DFT results

Within HSE, 4H-GaN is found to have a calculated electronic band gap of 3.1 eV. As measured, GaN (wurtzite, P63mc) has a band gap of 3.51 eV (2 K).
full-Heusler Fe2TiGe (space group Fm-3m, No. 225) was studied in HSE, where its calculated electronic band gap equals 1.8 eV.
Within HSE, Hf2GeAsS4 (space group P-3m1, No. 164) is found to have a calculated electronic band gap of 0.8 eV.
Zn2Ge3O8 (space group P4332, No. 212) was studied in HSE, where its calculated electronic band gap equals 4.6 eV.
Bi3GaO6 (space group Cmc21, No. 36) was studied in r2SCAN+rVV10, where its calculated electronic band gap equals 2.9 eV.
Within HSE, Ba10As2Se7 (space group P21/c, No. 14) is found to have a calculated electronic band gap of 1.5 eV.
Within r2SCAN+rVV10, LiMg3IrPtGa2 (space group P-3m1, No. 164) (spin-restricted) is found to have a calculated electronic band gap of 0.0 eV.
La4Mg3W3O18 (space group C2, No. 5) was studied in HSE, where its calculated electronic band gap equals 4.3 eV.
ZnGa2GeP4 (space group I-42m, No. 121) was studied in HSE, where its calculated electronic band gap equals 2.0 eV.
Fe2OsIr (space group Fm-3m, No. 225) was studied in r²SCAN, where its calculated electronic band gap equals 0.0 eV.
Within HSE, Mg3Zn3PdO8 (space group R-3m, No. 166) is found to have a calculated electronic band gap of 3.4 eV.
Within G0W0 with spin-orbit coupling, BaCd4Al12Se9S12 (space group Cm, No. 8) is found to have a calculated electronic band gap of 3.3 eV.